Calculations on trigonal PbFe5 (space group P-3m1) (no spin) with DFT-PBEsol yield an a-axis lattice constant of 4.000 Å, a cell parameter along the c axis of 5.379 Å and a D_calc of 10.84 g/cc.
Calculations on orthorhombic Mg3P2O8 (space group Cmce) (+1% biaxial strain in the (001) plane) with DFT (r2SCAN) yield an a-axis lattice constant of 5.943 Å, a unit-cell parameter b of 11.01 Å, a cell parameter along the c axis of 7.861 Å, a D_calc of 3.394 g/cc, an average nearest-neighbor distance ⟨d_NN⟩ of 1.651 Å and a shortest P nearest-neighbour distance of 1.536 Å. As measured, unstrained Mg3P2O8 (farringtonite, P21/c) has a density of 2.76 g/cm³ (calculated X-ray density).
Calculations on coesite (silicon dioxide) (-2% biaxial strain in the (100) plane) with DFT (r2SCAN) yield an a-axis lattice constant of 7.186 Å, a unit-cell parameter b of 12.15 Å, a cell parameter along the c axis of 6.994 Å, a D_calc of 2.987 g/cc, an average nearest-neighbor distance ⟨d_NN⟩ of 1.604 Å and a shortest Si nearest-neighbour distance of 1.585 Å. When SiO2 (C2/c) is measured, a = 7.146, b = 12.392, c = 7.178 Å (single crystal, single-crystal X-ray diffraction, on the paper's own axes). When unstrained SiO2 (α tridymite, C2/c) is measured, the density is 2270 kg/m³.
Calculations on NiAs-type scandium monotelluride with DFT (r2SCAN) yield an a-axis lattice constant of 4.142 Å, a cell parameter along the c axis of 6.930 Å, a D_calc of 5.565 g/cc, an average nearest-neighbor distance ⟨d_NN⟩ of 2.953 Å, a shortest Sc nearest-neighbour distance of 2.953 Å and a distance from scandium to the furthest atom in its first coordination sphere of 2.953 Å. When it is measured, a = 4.12, c = 6.748 Å (NiAs type, 298 K) and the density is 5.65 g/cm³ (hexagonal, 298 K).
With hybrid DFT (HSE06), we obtain for orthorhombic Sb4N6O (space group Pnnm) an a-axis lattice constant of 7.022 Å, a unit-cell parameter b of 8.105 Å, a cell parameter along the c axis of 8.240 Å, a D_calc of 4.157 g/cc and an average nearest-neighbor distance ⟨d_NN⟩ of 1.923 Å.
With r2SCAN+D3(BJ), we obtain for monoclinic Se2S (space group P21) (at 2 GPa) an a-axis lattice constant of 3.888 Å, a unit-cell parameter b of 7.864 Å, a cell parameter along the c axis of 4.732 Å, a D_calc of 4.363 g/cc, an average nearest-neighbor distance ⟨d_NN⟩ of 2.219 Å and a shortest Se nearest-neighbour distance of 2.211 Å.
Calculations on orthorhombic magnesium silicon nitride (space group Pna21) (+1.6% uniaxial strain along [001]) with hybrid DFT (HSE06) yield an a-axis lattice constant of 5.256 Å, a unit-cell parameter b of 6.411 Å, a cell parameter along the c axis of 5.058 Å, a D_calc of 3.133 g/cc, an average nearest-neighbor distance ⟨d_NN⟩ of 1.824 Å and a shortest N nearest-neighbour distance of 1.735 Å. In experiments on MgSiN2 (Pna21), a = 5.272, b = 6.473, c = 4.986 Å (300 K, time-of-flight neutron powder diffraction, on the paper's own axes). In experiments on unstrained MgSiN2 (Pna21), the density is 3.12 g/cm³ (X-ray density, X-ray powder diffraction).
Calculations on triclinic Sr4PSbICl (space group P-1) (P2/m order) with DFT (r2SCAN) yield an a-axis lattice constant of 4.649 Å, a unit-cell parameter b of 8.104 Å, a cell parameter along the c axis of 8.106 Å, a D_calc of 3.860 g/cc and an average nearest-neighbor distance ⟨d_NN⟩ of 3.175 Å.
Calculations on SnC9Si2 (space group P-4m2) (+2.4% uniaxial strain along [110]) with DFT (r2SCAN) yield an a-axis lattice constant of 2.877 Å, a cell parameter along the c axis of 12.74 Å, a D_calc of 4.458 g/cc, an average nearest-neighbor distance ⟨d_NN⟩ of 1.741 Å, a shortest C nearest-neighbour distance of 1.649 Å and a distance from carbon to the furthest atom in its first coordination sphere of 1.841 Å.
With DFT (r2SCAN), we obtain for tetragonal Ag2BaAs2 (space group I4/mmm) an a-axis lattice constant of 4.571 Å, a cell parameter along the c axis of 11.26 Å, a D_calc of 7.100 g/cc, an average nearest-neighbor distance ⟨d_NN⟩ of 2.835 Å, a shortest Ba nearest-neighbour distance of 3.485 Å and a distance from barium to the furthest atom in its first coordination sphere of 3.625 Å. Measurements on Ag2BaAs2 (I4/mmm) find a = 4.603, c = 10.867 Å (295 K, diffraction).
With HSE06+D3, we obtain for tetragonal CHN (at 2 GPa) an a-axis lattice constant of 4.043 Å, a cell parameter along the c axis of 4.189 Å, a D_calc of 1.310 g/cc, an average nearest-neighbor distance ⟨d_NN⟩ of 1.105 Å, a shortest H nearest-neighbour distance of 1.083 Å and a distance from hydrogen to the furthest atom in its first coordination sphere of 1.083 Å. In the lab, CHN (phase I (tetragonal, high-temperature), I4mm) at ambient pressure shows a = 4.63, c = 4.34 Å (diffraction).
With DFT (r2SCAN), we obtain for orthorhombic SnGeSeTe (space group Pmmm) (at 2 GPa) an a-axis lattice constant of 5.949 Å, a unit-cell parameter b of 5.954 Å, a cell parameter along the c axis of 5.956 Å, a D_calc of 6.264 g/cc and an average nearest-neighbor distance ⟨d_NN⟩ of 2.975 Å.